Computed values

[PET-OMat-S (machine-learned potential)] GaNi2Hf3 (No. 123): elastic constant C44 = 40.96 GPa, Poisson's ratio (Hill average) = 0.367, longitudinal speed of sound in a polycrystal = 3.848 km/s, transverse speed of sound in a polycrystal = 1.763 km/s, elastic Debye temperature = 230.9 K
[HSE] SrIn2S4 (I422): calculated band gap = 3.24 eV
[PBEsol+DMFT] Al3RhRu2 (No. 123): largest lasting moment of a d shell in the paramagnet = 0.114 μB, largest instantaneous moment of a d shell = 1.383 μB, mass enhancement of the quasiparticles = 1.166
[GGA-PBEsol] Sc2S3 (C2/m), -2.25% uniaxial strain along [010], other dimensions held (remark: doubtful): mean electronic relative permittivity = 8.711, long-wavelength refractive index (mean over directions) = 2.951
[r²SCAN] PbSn2Si (No. 160): volume = 32.6 Å³/atom
[WC] Hf2N2Se (Immm): volume = 17.2 Å³/atom
[RPA@r²SCAN] AlMgIrTi (No. 216): formation energy = -0.66 eV/atom
[MS2] SnCdPbS3 (No. 156), +1.5% biaxial strain in the (0001) plane, other dimensions held: energy relative to the unstrained cell = 4.426 meV/atom, mean in-plane stress, positive in tension = 2.106 GPa
[HSE] CoC2N2S2 (No. 2) (remark: doubtful: it includes the strain energy of another functional's geometry): formation energy = 0.09 eV/atom [lab value: CoC2N2S2 (C2/m): formation enthalpy 24.2 kcal/mol (298 K, thiocyanate)]
[HSE] PdTiGe (No. 189), +0.5% uniaxial strain along [11-20]: density of states within about 0.2 eV of the Fermi level = 0.212 states/eV per atom, energy relative to the unstrained cell = 0.194 meV/atom, uniaxial stress, positive in tension = 0.826 GPa
[rVV10] As4Se3Te3 (Cm), -3% biaxial strain in the (100) plane, other dimensions held (remark: without LO-TO splitting): highest zone-center phonon = 223 cm-1
[SG4] InZnAu (No. 216): volume = 20.5 Å³/atom
[EAM (force field)] Al4Cu (No. 166): elastic constant C44 = 29.84 GPa, Poisson's ratio (Hill average) = 0.336, longitudinal speed of sound in a polycrystal = 5.969 km/s, transverse speed of sound in a polycrystal = 2.967 km/s, elastic Debye temperature = 395.5 K
[PET-MAD-S 1.6 (machine-learned potential)] V2NbTaC3 (No. 160): formation energy = -0.59 eV/atom
[GGA-PBEsol] In2AgLiSe4 (No. 82): electron effective mass = 0.11 m_e
[PET-MAD-S 1.6 (machine-learned potential)] Ba8SbP3 (No. 38): highest zone-centre vibration of the computed cell = 205.3 cm⁻¹
[r²SCAN] α-Ti (P63/mmc), +1.2% biaxial strain in the (10-10) plane (remark: without LO-TO splitting): highest zone-center phonon = 154 cm-1
[MEAM (force field)] Pd3V (No. 221), +2.25% uniaxial strain along [111], other dimensions held (remark: not the ground state; without LO-TO splitting): highest zone-center phonon = 247 cm-1
[rev-vdW-DF2] SnHfS4 (No. 156), +4.5% uniaxial strain along [1-100]: energy relative to the unstrained cell = 16.80 meV/atom, uniaxial stress, positive in tension = 5.181 GPa
[r²SCAN] Zr4Ta4Se3S (I4mm), on the lattice of Ti4Ta4Se3S: density of states within about 0.4 eV of the Fermi level = 0.457 states/eV per atom
[DFT-LDA] delafossite AgInO2 (R-3m), -1.2% uniaxial strain along [1-100] (remark: without LO-TO splitting): highest zone-center phonon = 629 cm-1 [lab value: unstrained AgInO2 (3-layer polytype, R-3m): highest zone-centre phonon 614 cm⁻¹ (powder, Raman)]
[PET-OMat-S (machine-learned potential)] Cu3AsSe4 (No. 215) (remark: without LO-TO splitting): highest zone-center phonon = 202 cm-1
[GGA-PBEsol] ZnSr2PAs (No. 11): formation energy = -0.90 eV/atom
[PET-OMAD-S (machine-learned potential)] HgZn3Te2S2 (Cm): shear modulus (Hill average) = 22.82 GPa, Young's modulus (Hill average) = 60.24 GPa, highest zone-centre vibration of the computed cell = 260.4 cm⁻¹, energy of mixing from HgZn3S4 and HgZn3Te4 in the Cm structure = 65.23 meV/atom, Poisson's ratio (Hill average) = 0.320, longitudinal speed of sound in a polycrystal = 3.795 km/s
[GGA-PBEsol] Zn3NbTi2 (No. 123): resistivity at 300 K = 22.7 μΩ cm
[PET-MAD-S 1.6+D3(BJ) (machine-learned potential)] InK4Br5 (No. 87): shear modulus (Hill average) = 8.34 GPa, Young's modulus (Hill average) = 21.57 GPa, elastic constant C11 = 37.12 GPa, elastic constant C12 = 9.92 GPa, elastic constant C13 = 5.06 GPa, elastic constant C33 = 42.38 GPa
[r²SCAN] GaPbTi2Zr2 (No. 107): lowest optical phonon at the zone centre (negative if imaginary) = 83.03 cm⁻¹
[GFN1-xTB (tight binding)] Ti2ZrSe6 (No. 148), +4.5% biaxial strain in the (0001) plane (remark: doubtful: it relaxed to a cell whose proportions differ from the given one's by over 8%): calculated band gap = 0.00 eV
[MS1] InCuPd4 (No. 156) (remark: doubtful: a missing or small moment may come from starting with too little spin, or none): magnetic moment = 0.00 μB/atom
[PET-OMat-S (machine-learned potential)] IrLiSe2 (No. 164): bulk modulus = 60 GPa
[PET-OMat-S+D3(BJ) (machine-learned potential)] Ca2SrO3 (No. 164): elastic constant C44 = 74.85 GPa, Poisson's ratio (Hill average) = 0.220, longitudinal speed of sound in a polycrystal = 6.957 km/s, transverse speed of sound in a polycrystal = 4.168 km/s, elastic Debye temperature = 558.6 K
[r²SCAN] antifluorite lithium oxide, +2.25% shear strain between [001] and [110]: static dielectric constant = 7.0 [lab value: Li2O (Fm-3m): static permittivity 8.06 (by infrared reflectivity, on a single crystal)]